Calculated properties

We ran PBEsol on AgCu2N (silver copper nitride) (P4/mmm, tetragonal) and found that its unit-cell parameter a is 3.726 Å, its cell length c is 4.340 Å, its theoretical density is 6.862 g cm⁻³ and its average nearest-neighbor distance is 1.940 Å. We ran PBEsol on SnGeSi2O8 (Immm, orthorhombic) (at 6 GPa) and found that its unit-cell parameter a is 5.723 Å, its cell length b is 6.101 Å, its cell length c is 6.250 Å, its theoretical density is 5.715 g cm⁻³, its average nearest-neighbor distance is 1.812 Å and its shortest O–neighbor distance in the first coordination shell is 1.766 Å. Experiment gives unstrained PbTiO3 (P4mm) a density of 7.78 g/cm³ (ceramic). Experiment gives unstrained PbTiO3 (tetragonal perovskite type, P4mm) a = 3.896, c = 4.136 Å. When tetragonal PbTiO3 (P4mm) (+2% biaxial strain in the (110) plane) is calculated with PBEsol, the unit-cell parameter a is 3.881 Å, the theoretical density is 7.693 g cm⁻³, the average nearest-neighbor distance is 1.991 Å, the shortest Ti–neighbor distance in the first coordination shell is 1.751 Å, the longest Ti–neighbour distance in the first coordination sphere is 1.983 Å and the out-of-plane strain ε_⊥ for the (110) orientation is -0.989 %. We ran PBEsol on intermetallic AuNi2 (I4/mmm, tetragonal) (spins ferromagnetic) and found that its unit-cell parameter a is 2.971 Å, its cell length c is 8.567 Å, its theoretical density is 13.80 g cm⁻³ and its average nearest-neighbor distance is 2.473 Å. When ordered Mg0.5Zn0.5O (R-3m, rhombohedral) is calculated with PBE, the unit-cell parameter a is 3.037 Å, the cell length c is 29.73 Å, the theoretical density is 5.105 g cm⁻³, the average nearest-neighbor distance is 2.137 Å, the shortest Zn–neighbor distance in the first coordination shell is 2.161 Å and the longest Zn–neighbour distance in the first coordination sphere is 2.171 Å. When In4NAs3 (R3m, rhombohedral) is calculated with LDA, the unit-cell parameter a is 4.064 Å, the cell length c is 40.32 Å, the theoretical density is 6.030 g cm⁻³, the average nearest-neighbor distance is 2.430 Å, the shortest N–neighbor distance in the first coordination shell is 2.138 Å and the longest N–neighbour distance in the first coordination sphere is 2.396 Å. We ran PBEsol on Ni2GeSi (Pmc21) and found that its unit-cell parameter a is 3.425 Å, its cell length b is 5.626 Å, its cell length c is 5.178 Å, its theoretical density is 7.262 g cm⁻³, its average nearest-neighbor distance is 2.292 Å and its shortest Ge–neighbor distance in the first coordination shell is 2.316 Å. When GaN5O14 (I-4) is measured, a = 9.277, c = 6.115 Å (single crystal, 298 K, single-crystal X-ray diffraction). We ran r2SCAN+D3(BJ) on GaN5O14 (I-4, tetragonal) and found that its unit-cell parameter a is 9.187 Å, its cell length c is 5.750 Å, its theoretical density is 2.489 g cm⁻³, its average nearest-neighbor distance is 1.266 Å, its shortest O–neighbor distance in the first coordination shell is 1.132 Å and its longest O–neighbour distance in the first coordination sphere is 1.343 Å. We ran PBEsol on intermetallic FeCoNi2 (Pmma, orthorhombic) (-0.8% biaxial strain in the (001) plane) and found that its unit-cell parameter a is 4.880 Å, its cell length b is 3.447 Å, its cell length c is 4.965 Å, its theoretical density is 9.231 g cm⁻³, its average nearest-neighbor distance is 2.438 Å and its shortest Co–neighbor distance in the first coordination shell is 2.436 Å. We ran PBEsol on LuNbO4 (lutetium niobium oxide) (P-4m2, tetragonal) (at 5 GPa) and found that its unit-cell parameter a is 3.503 Å, its theoretical density is 8.683 g cm⁻³, its average nearest-neighbor distance is 2.055 Å, its shortest Nb–neighbor distance in the first coordination shell is 2.000 Å, its longest Nb–neighbour distance in the first coordination sphere is 2.000 Å and its ΔV/V is -2.477 %. When HfMoS4 (hafnium molybdenum sulfide) (Pm, monoclinic) (+2% biaxial strain in the (001) plane) is calculated with PBE+D3(BJ), the unit-cell parameter a is 5.949 Å, the cell length b is 3.367 Å, the cell length c is 6.109 Å, the theoretical density is 5.764 g cm⁻³, the average nearest-neighbor distance is 2.457 Å and the shortest Hf–neighbor distance in the first coordination shell is 2.523 Å. We ran PBE+U on intermetallic Gd3RuRh (P63/m, hexagonal) and found that its unit-cell parameter a is 7.692 Å and its cell length c is 4.828 Å.